Within SCAN, Ni₆PtFe (space group Pmm2) (+2% (010) biaxial strain) is found to have a total magnetic moment per atom of 0.98 μ_B/atom.
Within GGA-PBEsol, Co5Ni (space group P2/m) (+1.5% biaxial strain in the (001) plane, other dimensions held) is found to have a total magnetic moment per atom of 1.47 μ_B/atom.
Within GGA-PBEsol, VTiO₄ (space group I4̄m2) (at a pressure of 4 GPa) is found to have a total magnetic moment per atom of 0.15 μ_B/atom.
L12 Ni3Pt (space group Pm-3m) was studied in GGA-PBE, where its total magnetic moment per atom equals 0.59 μ_B/atom. When it is measured, the saturation moment per atom is 0.415 μB (Cu3Au type, 0 K, ordered state).
cubic CaVO3 (space group Pm-3m) (at 3 GPa) was studied in DFT-LDA (remark: doubtful), where its total magnetic moment per atom equals 0.05 μ_B/atom.
Y2FeAlO6 (space group Fm-3m) was studied in GGA-PBEsol, where its total magnetic moment per atom equals 0.10 μ_B/atom.
Within GGA-PBE, Lu3Co3Sb4 (space group I-43d) is found to have a total magnetic moment per atom of 0.05 μ_B/atom.
Within HSE06 hybrid DFT, eskolaite (Cr₂O₃) is found to have a total magnetic moment per atom of 0.00 μ_B/atom.
Gd2RuMnO6 (space group Fm-3m) (on the lattice of La2RuMnO6) was studied in PBE+U, where its total magnetic moment per atom equals 1.91 μ_B/atom.
AlGa₂GdO₆ (space group Cm) (cell parameters taken from InGa₂AlO₆) was studied in GGA-PBEsol, where its total magnetic moment per atom equals 0.70 μ_B/atom.
Within GGA-PBE, Fe2CoPd2Ni3 (space group Pmm2) is found to have a total magnetic moment per atom of 1.29 μ_B/atom.
Bi₄CrVPd₃ (space group P6₃/mmc) was studied in GGA-PBE, where its total magnetic moment per atom equals 0.00 μ_B/atom.
NbMoCo6 (space group P-6m2) was studied in LDA (VWN), where its total magnetic moment per atom equals 0.00 μ_B/atom.
VReS2Te2 (space group P-6m2) (on the lattice of MoReS2Te2) was studied in r2SCAN+rVV10, where its total magnetic moment per atom equals 0.19 μ_B/atom.
FeCuK₂Cl₆ (space group P4/mmm) was studied in AM05, where its total magnetic moment per atom equals 0.42 μ_B/atom.
Within rVV10, FeOCl (space group P2/c) (-1.5% strain applied along the [100] axis) is found to have a total magnetic moment per atom of 0.00 μ_B/atom.
tetragonal RuSrO₃ (space group I4/mcm) (+1% (110) biaxial strain) was studied in r2SCAN meta-GGA, where its total magnetic moment per atom equals 0.41 μ_B/atom. In experiments on unstrained RuSrO3 (orthorhombic distorted perovskite (GdFeO3 type), Pnma), the saturation moment per atom is 0.28 μB (high-field magnetization).
marcasite CrSb₂ (cell parameters taken from NiSb₂) was studied in GGA-PBEsol, where its total magnetic moment per atom equals 0.88 μ_B/atom. Measurements on unstrained CrSb2 (I4/mcm) find a saturation moment per atom of 0.4 μB (saturation moment).
VSnS2Se2 (space group P3m1) (-1.6% biaxial strain in the (0001) plane) was studied in rev-vdW-DF2, where its total magnetic moment per atom equals 0.17 μ_B/atom.
Within TPSS, ReMoTe₄ (space group P6̄m2) is found to have a total magnetic moment per atom of 0.12 μ_B/atom.
Within GGA-PBEsol, NiPdCoFe (space group Pmmm) (+3% (100) biaxial strain) is found to have a total magnetic moment per atom of 1.39 μ_B/atom. In the lab, unstrained NiPdCoFe (alloy, Fm-3m) shows a saturation moment per atom of 1.453 μB (50 K, isothermal magnetization).
Within GGA-PBE, MnCoPt (space group I4mm) is found to have a total magnetic moment per atom of 0.00 μ_B/atom.
Within PBE+U, Bi4CoAl7O18 (space group P2) is found to have a total magnetic moment per atom of 0.00 μ_B/atom.
Ni₂Fe₅ (space group C2/m) was studied in GGA-PBE, where its total magnetic moment per atom equals 1.86 μ_B/atom.
Within GGA-PBEsol, OsK₂Cl₄Br₂ (space group Imm2) (at a pressure of 0.5 GPa) is found to have a total magnetic moment per atom of 0.22 μ_B/atom.
Within GGA-PBEsol, RuTiSr₂O₆ (space group I4/m) is found to have a total magnetic moment per atom of 0.00 μ_B/atom.
Within r2SCAN meta-GGA, Ga₃Cr₂LiO₈ (space group R3m) is found to have a total magnetic moment per atom of 0.43 μ_B/atom.
MnMgTe₂ (space group P4̄m2) was studied in revPBE (remark: not the ground state), where its total magnetic moment per atom equals 1.25 μ_B/atom.
Within GGA-PBEsol, Cu₃Ti₄YO₁₂ (space group Im3̄) is found to have a total magnetic moment per atom of 0.10 μ_B/atom.
Within rev-vdW-DF2, TiMnO₂Br₂ (space group Pmm2) is found to have a total magnetic moment per atom of 0.83 μ_B/atom.
VN (space group I4/mmm) (cell parameters taken from CrN) was studied in GGA-PBE, where its total magnetic moment per atom equals 0.00 μ_B/atom.
Cu₃Co₂ (space group R3̄m) was studied in GGA-PBE, where its total magnetic moment per atom equals 0.64 μ_B/atom.